r²SCAN gives BaCaAg2AsP [C2/m] a volume of 24.1 Å³ per atom.

PET-OMAD-S (machine-learned potential) predicts that CsRbSn2Br6 [R32] has a volume of 37.2 Å³ per atom.

r²SCAN gives SrPbO3 [I4/mcm, No. 140] a volume of 14.8 Å³ per atom. Experimentally, SrPbO3 (Pnma) has a volume of 14.54 Å³/atom (diffraction).

GGA-PBEsol predicts that HP-Bi2O3 (biaxial ε∥ = +0.8%, (10-10) plane) has a volume of 15.6 Å³ per atom. Measurements on unstrained Bi2O3 (P-421c) find a volume of 16.88 Å³/atom (diffraction).